Calculated properties

| compound | space group | system | observed | functional | result |
|---|---|---|---|---|---|
| tetragonal strontium thioindate | No. 97 | - | - | rev-vdW-DF2 | formation energy -1.10 eV/atom |
| TiO2-II | Pbcn | -1.5% biaxial strain in the (001) plane | unstrained TiO2 (P42/mnm): volume = 10.41 Å³/atom (diffraction) | GFN1-xTB (tight binding) | volume 9.0 Å³/atom |
| rhombohedral Br2 Sr2 Te1 | No. 166 | - | - | rVV10 | elastic constant C13 13.61 GPa; elastic constant C33 23.45 GPa; elastic constant C44 9.48 GPa; Poisson's ratio (Hill average) 0.285 |
| β-Bi2Pd | - | - | Debye temperature = 138 K (tetragonal beta phase, single crystal, calorimetric, relaxation calorimetry) | DFT (PBEsol) | elastic Debye temperature 147.3 K |